Computed values

crystal	space group	system	lab value	method	remark	result
cesium zirconium bromide CsZrBr3	P6_3/mmc	-	-	PET-MAD-S 1.6 (machine-learned potential)	-	volume 33.1 Å³ per atom
beta-gallium(II) sulfide	P6_3/mmc	two-dimensional crystal, 1L	-	revPBE+D3(BJ)	doubtful	mean electron effective mass 0.56 electron masses
NiClI	R3m	sheet, 2 layers	-	PBE+D3(BJ)	-	net magnetic moment 0.65 μB per atom
β-silicon nitride	-	(0001) facet, 5.9 Å thick film	-	DFT (PBEsol)	-	ionization potential 6.08 eV
AuSn2	Pbca	(001) surface, 11.8 Å film	-	DFT (PBEsol)	-	density of states within about 0.2 eV of the Fermi level 0.435 states/eV per atom
In5AlPSb5	P1	-	-	DFT (PBE)	-	volume 33.8 Å³ per atom
MgGeSn2O6	R3	-	-	PBEsol+U	-	volume 12.3 Å³ per atom
aluminum indium antimonide AlInSb2	P-4m2	-	-	PET-OMAD-S+D3(BJ) (machine-learned potential)	-	elastic Debye temperature 225.3 K
GeCSi4	P-1	(110) surface, 9.2 Å film	-	DFT (PBEsol)	-	work function 4.59 eV
SiGe7	P3m1	Sb substituting for Ge (site 5 of 7), 1 in 28	-	DFT (PBEsol)	-	lattice constant a 4.031 Å; lattice constant c 13.11 Å; mean distance from the doped site to its 4 nearest neighbours 2.632 Å; change in volume per atom 2.282 %
HgZn5S3Se3	P3m1	-	-	DFT (PBEsol)	-	bulk modulus 68 GPa
1T-SnSe2	P-3m1	sheet, 1 layer	bulk SnSe2 (1T layered hexagonal (trigonal), P-3m1): band gap = 1.0 eV (optical absorption)	PBEsol+D3(BJ)+SOC	-	calculated band gap 0.67 eV
Sn2S3Se	Cm	sheet, 1 layer	-	r²SCAN+D3(BJ)-ATM	doubtful	electron affinity 5.13 eV
CuO	P42/mmc	neutral O vacancy, 32-atom cell, O-rich	-	DFT (PBEsol)	doubtful	formation energy 2.02 eV
alpha-quartz SiO2	P3221	(0001) surface, 9.1 Å film	bulk SiO2 (quartz, P3121): band gap = 9.0 eV (approximate)	DFT (r2SCAN)	-	calculated band gap 4.33 eV
C15b ZrCu5	-	v_{Cu}^{×} (16-fold site), supercell of 24 atoms	-	DFT (PBEsol)	-	density of states within about 0.4 eV of the Fermi level 0.493 states/eV per atom
fcc platinum	-	(001) facet, 15.6 Å thick film	Pt (Fm-3m): mean surface energy = 2.28 J/m² (at the melting point)	CHGNet 0.3.0 (machine-learned potential)	-	surface energy 1.28 J/m²
tantalum iridium silicide TaIrSi2	Pmn2_1	(100) facet, 10.3 Å thick film	-	DFT (PBE)	-	density of states within about 0.2 eV of the Fermi level 0.448 states/eV per atom
HgCdSe2	P3m1	(11-20) surface, 8.8 Å film	-	DFT (PBE)	-	mean distance to the nearest neighbour 2.637 Å; distance between the film's outermost nuclei 7.024 Å; shortest distance between two atoms 2.607 Å
vanadium nickel silicide VNiSi	F-43m	-	-	DFT (PBEsol)	-	formation energy -0.35 eV per atom
sodium gold sulfide Na3AuS2	R-3c	As_{S}, 25% As substitution	-	hybrid DFT (HSE06)	-	calculated widest gap near the Fermi level 2.056 eV; calculated gap between filled and empty levels 0.000 eV; net spin moment of the cell 1 μB; largest spin moment on one atom 0.325 μB
iron cobalt nickel boride Fe2CoNiB4	Pm	-	-	DFT (LDA)	-	lattice constant a 3.879 Å; lattice constant b 3.005 Å; lattice constant c 5.131 Å; β of the conventional cell 90.63 °
zirconium iron palladium silicide ZrFePdSi2	I-4m2	-	-	PET-OMat-S (machine-learned potential)	without LO-TO splitting	highest zone-center phonon frequency 498 cm⁻¹
aluminum arsenide	-	film with its surfaces parallel to the (001) planes, around 8 angstroms thick, outermost aluminum swapped out for indium	-	DFT (PBE)	-	mean distance to the nearest neighbour 2.652 Å; height between the outermost atoms 5.599 Å; distance from a replaced site to the nearest atom of the rest of the film 2.652 Å